ZrNbCo (Fddd) by r2SCAN → atomic volume 17 A^3/atom
C₂H₇N₁₁ (P1̄) by r2SCAN+rVV10 → atomic volume 10 A^3/atom; vs experimental value: volume 10.09 Å³/atom (200 K, diffraction)
BaLaPt₄Ge₄ (Pm) by r2SCAN → atomic volume 20 A^3/atom
Tl₂AgNbS₄ (Fddd) by r2SCAN+rVV10 → atomic volume 27 A^3/atom
Mn₂Cu₃Sb₄ (P6₃/mmc) by r2SCAN → atomic volume 19 A^3/atom
KGdO₂ (R3̄m) by r2SCAN → atomic volume 17 A^3/atom
V₂O₄(SO₄) (Pnma) by r2SCAN+rVV10 → atomic volume 13 A^3/atom
Na₂PdIrF₈ (P1̄) by r2SCAN → atomic volume 14 A^3/atom
Ba₂Pd₆AuP (C2/m) by r2SCAN → atomic volume 22 A^3/atom
CrPdAl₂ (P4/mmm) by r2SCAN → atomic volume 14 A^3/atom
SrLaPd2As2 (P-3m1) by r2SCAN → atomic volume 23 A^3/atom
Zr₃NiO (Cmcm) by r2SCAN → atomic volume 16 A^3/atom
CsPt₂S₃ (R3̄m) by r2SCAN+rVV10 → atomic volume 25 A^3/atom
Bi₂InCrO₆ (P2₁/c) by r2SCAN+U → atomic volume 13 A^3/atom
Hf₂ZrB₆ (P6/mmm) by r2SCAN → atomic volume 10 A^3/atom
ScRuRhSi₂ (I4̄m2) by r2SCAN → atomic volume 16 A^3/atom
TaSbO₄ (Pna2₁) by r2SCAN → atomic volume 14 A^3/atom; vs experimental value: TaSbO4 (Pnna): volume 13.37 Å³/atom (diffraction)
Na₂Ni₃O₅ (P1̄) by r2SCAN+U → atomic volume 10 A^3/atom
C₁₁H₁₉NO₈ (P2₁) by r2SCAN+rVV10 → atomic volume 8 A^3/atom
BaMnSi₂S₆ (C2/c) by r2SCAN → atomic volume 23 A^3/atom
K₂TlUTe₄ (P2/m) by r2SCAN+rVV10 → atomic volume 37 A^3/atom
Sr₂ZrF₈ (C2/m) by r2SCAN → atomic volume 13 A^3/atom
RbHg2F8 (C2/m) by r2SCAN+rVV10 → atomic volume 19 A^3/atom
CsLiPaTe₄ (P2₁/m) by r2SCAN+rVV10 → atomic volume 34 A^3/atom